As measured, GaSb (F-43m) has a bulk modulus of 57 GPa. Calculations on wurtzite gallium antimonide (P63mc) with DFT-PBE yield a K0 of 45 GPa.
Experimentally, KF (Fm-3m) has a bulk modulus of 34.2 GPa (4.2 K). Calculations on NaCl-type potassium fluoride with MACE-MPA-0+D3(BJ) (machine-learned potential) yield a K0 of 31 GPa.
With DFT-PBEsol, we obtain for ordered CdSe0.5Te0.5 (P3m1) a K0 of 46 GPa.
Experiment gives YAlO3 (Pnma) a bulk modulus of 192 GPa. Calculations on yttrium orthoaluminate (YAlO3) (R3) with SevenNet-l3i5 (machine-learned potential) yield a K0 of 131 GPa.
With MACE-MPA-0 (machine-learned potential), we obtain for Ni6CoPd (P4/mmm) a K0 of 207 GPa.
With PBE+D3, we obtain for Ag2FBr (P4/nmm) (remark: doubtful: the cell is unstable against strain in DFT) a K0 of 44 GPa.
With DFT-PBE, we obtain for HfZn2GeO6 (R3) a K0 of 186 GPa.
With SevenNet-0+D3(BJ) (machine-learned potential), we obtain for CdBe4Se5 (I-4m2) a K0 of 67 GPa.
With SevenNet-l3i5 (machine-learned potential), we obtain for Y2AsPS8 (I-4m2) a K0 of 35 GPa.
Calculations on PbSn2Y (P4/mmm) with DFT (LDA) yield a K0 of 66 GPa.
Calculations on AlIn2NP2 (P3m1) with DFT-PBEsol yield a K0 of 86 GPa.
Calculations on Co3Mn (C2/m) with MEAM (force field) yield a K0 of 187 GPa.
With DFT-PBE, we obtain for PbSrO2 (P4/mmm) a K0 of 87 GPa.
As measured, LiF (Fm-3m) has a bulk modulus of 66.5 GPa (powder, equation-of-state fit, energy-dispersive X-ray diffraction). Calculations on lithium fluoride (LiF) with PBE+D4 yield a K0 of 71 GPa.
Calculations on In2BP2As (Imm2) with MACE-MPA-0 (machine-learned potential) yield a K0 of 67 GPa.
With DFT (LDA), we obtain for zinc-blende Si0.5Ge0.5 (F-43m) a K0 of 86 GPa.
Calculations on Ga3In3P2As4 (Pm) with MACE-MPA-0 (machine-learned potential) yield a K0 of 60 GPa.
With PET-OMAD-S (machine-learned potential), we obtain for Mg2SSe (P-4m2) a K0 of 50 GPa.
Calculations on SrAsFeReO6 (R3) with PET-OMat-S (machine-learned potential) yield a K0 of 70 GPa.
With PET-OMat-S (machine-learned potential), we obtain for GaAl4Sb5 (Cm) a K0 of 49 GPa.
Calculations on TiCu2MgO4 (P-6m2) with rigid-ion Morse (force field) yield a K0 of 153 GPa.
With PET-OMat-S (machine-learned potential), we obtain for Mg6S3SeTe2 (P3m1) a K0 of 44 GPa.
When V (Im-3m) is measured, the bulk modulus is 155 GPa (bcc, single crystal, 300 K, adiabatic). With DFT-PBEsol, we obtain for body-centered cubic vanadium a K0 of 198 GPa.
Calculations on Ga2InBiO6 (P-3m1) with MACE-MPA-0 (machine-learned potential) yield a K0 of 154 GPa.